{"formula": "cubic cadmium selenide", "sg": "No. 216", "lab value": "zone-centre TO phonon = 169 cm⁻¹ (zincblende, 300 K)", "xc": "PET-OMAD-S (machine-learned potential)", "remark": "without LO-TO splitting", "highest Γ-point phonon frequency [cm^-1]": 167}
{"formula": "Li2CN2", "sg": "I4/mmm", "case": "+5.4% shear strain between [100] and [001]", "lab value": "unstrained Li2CN2 (I4/mmm): highest zone-centre phonon = 2035 cm⁻¹ (powder, diffuse-reflectance FTIR)", "xc": "GGA-PBEsol", "remark": "without LO-TO splitting", "highest Γ-point phonon frequency [cm^-1]": 2061}
{"formula": "HfAlCN", "sg": "No. 156", "xc": "GGA-PBEsol", "remark": "without LO-TO splitting", "highest Γ-point phonon frequency [cm^-1]": 660}
{"formula": "β-tin", "case": "biaxial ε_∥ = -0.8%, (001) plane", "lab value": "unstrained Sn (β-Sn, I41/amd): highest zone-centre phonon = 132.5 cm⁻¹ (Γ5 mode, neutron scattering)", "xc": "GGA-PBEsol", "remark": "without LO-TO splitting", "highest Γ-point phonon frequency [cm^-1]": 138}